Simulation summary

Task: estimate the r2SCAN result for MoWTaTi (space group Pmmm) (remark: without LO-TO splitting).
Answer: highest phonon wavenumber at q = 0 (without LO–TO splitting) 271 cm-1

Task: estimate the Stillinger-Weber (force field) result for Zn2HgS2Te (space group P3m1) (remark: without LO-TO splitting).
Answer: highest phonon wavenumber at q = 0 (without LO–TO splitting) 416 cm-1

Task: estimate the vdW-DF3-opt1 result for Cd2NH (space group R-3m) (remark: without LO-TO splitting).
Answer: highest phonon wavenumber at q = 0 (without LO–TO splitting) 561 cm-1

Q: What does PBEsol give for GaZr3 (space group Pmmn) (remark: without LO-TO splitting)?
A: The highest phonon wavenumber at q = 0 (without LO–TO splitting) is 209 cm-1.

Task: estimate the MACE-MPA-0 (machine-learned potential) result for MgCaPH (space group R-3m) ((11-20) in-plane biaxial strain of -1%) (remark: without LO-TO splitting).
Answer: highest phonon wavenumber at q = 0 (without LO–TO splitting) 1115 cm-1

Task: estimate the HSE06 result for Ag2CdSiS3Te (space group Cm) (remark: without LO-TO splitting).
Answer: highest phonon wavenumber at q = 0 (without LO–TO splitting) 505 cm-1

Task: estimate the PBEsol result for ScAgSe2 (space group R3m) (+3% uniaxial strain along [0001], other dimensions held) (remark: without LO-TO splitting).
Answer: highest phonon wavenumber at q = 0 (without LO–TO splitting) 271 cm-1

Task: estimate the r2SCAN result for Hf2Ti3Pt (space group R-3m) (remark: without LO-TO splitting).
Answer: highest phonon wavenumber at q = 0 (without LO–TO splitting) 365 cm-1

Task: estimate the r2SCAN+D3(BJ) result for ScSb3STe5 (space group Pm) (remark: without LO-TO splitting).
Answer: highest phonon wavenumber at q = 0 (without LO–TO splitting) 239 cm-1

Task: estimate the r2SCAN result for TiLa2CaO6 (space group R-3) (remark: without LO-TO splitting).
Answer: highest phonon wavenumber at q = 0 (without LO–TO splitting) 695 cm-1

Q: What does r2SCAN+D3(BJ) give for ε-InSe (-3% strain applied along the [0001] axis) (remark: without LO-TO splitting)?
A: The highest phonon wavenumber at q = 0 (without LO–TO splitting) is 229 cm-1.
Experimentally, unstrained InSe (P-6m2) has a highest zone-centre phonon of 226 cm⁻¹ (Raman scattering).

Q: What does r2SCAN+D3(BJ)-ATM give for paraelectric Al2BaO4 (strained +3.6% in shear between [1-100] and [0001]) (remark: without LO-TO splitting)?
A: The highest phonon wavenumber at q = 0 (without LO–TO splitting) is 964 cm-1.